DFT results

Task: estimate the r²SCAN result for alpha-quartz germanium(IV) oxide in P3121 (uniaxial strain ∥ [1-100]: -1.6%).
Answer: atomic volume 13.5 A^3/atom
As measured, unstrained GeO2 (P3121) has a volume of 13.54 Å³/atom (298 K, diffraction).

Q: What does GGA-PBEsol give for cinnabar-type mercury(II) selenide (remark: without LO-TO splitting)?
A: The ω_max(Γ) is 211 1/cm.
When HgSe (F-43m) is measured, the highest zone-centre phonon is 133 cm⁻¹ (90 K, Raman scattering).